Calculations on rhombohedral PaLaSe4 in R-3m, no. 166 with r2SCANh yield an enthalpy of formation of -1.94 eV/atom.
With r2SCANh, we obtain for triclinic HgAg2SiSe2S2 in P1, no. 1 an atomic volume of 23.8 Å³/atom.
Calculations on orthorhombic Au2Pt2Mg7 in Imm2, no. 44 with r2SCAN, from the optical spectrum yield an intraband plasma frequency of 5.33 eV.
Calculations on orthorhombic NiBaN in Pnma, no. 62 with DFT (r2SCAN) yield a theoretical density of 5.86 g/cm³, an energy above the convex hull of competing phases of -46 meV per atom, an atomization energy per atom of 4.42 eV/atom and a density of states at the Fermi energy of 0.12 per eV per atom.
Calculations on CaGdPt4 in F-43m with r2SCAN, with independent particles yield a film k at 193 nm of 1.57, a n_film(193 nm) of 1.59 and an absorber thickness for OD = 3 at λ = 193 nm of 69 nm.
Calculations on antiperovskite TlTi3C with DFT (r2SCAN) yield an enthalpy of formation of -0.53 eV/atom.
With r2SCAN+rVV10, we obtain for BaAu2GeS4 in I222 a κ_L along a at room temperature (BTE, r2SCAN) of 2.43 W m-1 K-1, a r2SCAN lattice thermal conductivity κ_L in the b direction at room temperature from the phonon Boltzmann equation of 0.67 W m-1 K-1, a lattice contribution to the c-axis thermal conductivity at room temperature from Boltzmann transport theory at the r2SCAN level of 1.25 W m-1 K-1, a phonon MFP at 50% of cumulative κ_L at room temperature from the Boltzmann transport equation with r2SCAN of 14.2 nm, an average lattice thermal conductivity κ_L at room temperature without isotope scattering (Boltzmann transport equation, r2SCAN) of 1.46 W m-1 K-1 and a four-phonon (4ph) share of scattering among the phonons responsible for heat transport at room temperature from the Peierls–Boltzmann equation in r2SCAN of 11.1 %.
With Boltzmann equation in r2SCAN, we obtain for perovskite SnCdO3 a Wigner coherence term as a fraction of the total lattice thermal conductivity at room temperature (r2SCAN, Boltzmann transport) of 12.33 %, a ratio of κ_L in the most conductive direction to that in the least conductive at room temperature (Boltzmann transport, r²SCAN) of 1.15, a lattice thermal conductivity along the least conductive direction at room temperature (BTE, r2SCAN) of 3.83 W m-1 K-1, a mean relative spectral width of the phonon modes at room temperature from Boltzmann transport theory at the r²SCAN level of 3.24 % and a Tr(κ_L)/3 (r2SCAN, T = 300 K) of 4.06 W m-1 K-1.
With DFT (r2SCAN), we obtain for tetragonal ZrS in P4/nmm, no. 129 an atomic volume of 18.0 Å³/atom. Experimentally, it has a volume of 19.88 Å³/atom (diffraction).
With DFT (r2SCAN), we obtain for rhombohedral PaGaMn2O6 in R3, no. 146 (remark: without LO-TO splitting) a highest Γ-point phonon frequency of 628 cm^-1.
With isotropic Eliashberg theory in r2SCAN, we obtain for tetragonal BeRhSr in P4/nmm, no. 129 a superconducting transition temperature from isotropic Eliashberg theory of 0.0 K.
With hybrid DFT (HSE06), we obtain for Ag2AsS2 in Pc a calculated VBM–CBM gap of 1.32 eV.